Calculated properties

formula; space group; system; theory; remark; maximum zone-center phonon frequency (no LO-TO splitting) [cm^-1]; experiment
CaO (calcium oxide); -; at 3 GPa; PBE+D3; "doubtful; without LO-TO splitting"; 279; CaO (Fm-3m) at ambient pressure: highest zone-centre phonon 311 cm⁻¹
Hf2PtNiGe2; P-4m2; +2% biaxial strain in the (001) plane, other dimensions held; PBE; without LO-TO splitting; 215; -